Simulation summary

tetragonal Hf-Rh-Zn compound Hf$_4$RhZn (P4/mmm), +1% biaxial strain in the (001) plane
functional: PBEsol
lowest optical phonon at the zone centre (negative if imaginary): 61.71 cm⁻¹

Cu2Sb-type manganese aluminum germanide
functional: AM05
net magnetic moment: 0.71 μB per atom
expt.: net moment = 0.567 μB/atom (extrapolated to 0 K, by magnetisation measurements, on a single crystal)

wurtzite-stannite Cu$_2$CdSiSe$_4$, +2% uniaxial strain along [100], other dimensions held
functional: r2SCAN
energy relative to the unstrained cell: 2.805 meV/atom
uniaxial stress, positive in tension: 1.980 GPa

trigonal In$_2$Ga$_2$NSb$_3$ (P3m1), on the lattice of In2Al2NSb3
functional: LDA
density of states within about 0.2 eV of the Fermi level: 0.198 states/eV per atom

cubic Zr-Ir-Zn-In compound ZrIrZnIn (F-43m), +2% uniaxial strain along [110]
functional: MS-B86bl
theoretical band gap: 0.00 eV

triclinic ordered BaAs$_{0.25}$P$_{2.75}$ (P1)
functional: PET-OMat-S (machine-learned potential)
remark: without LO-TO splitting
highest zone-center phonon frequency: 435 cm⁻¹

tetragonal zinc tantalate (ZnTa$_2$O$_6$) (P4$_2$/mnm)
functional: OFR2
hole mass (harmonic mean over directions): 1.915 m_e

Mg4Te3S (Cm)
functional: PBEsol
lowest optical phonon at the zone centre (negative if imaginary): 37.73 cm⁻¹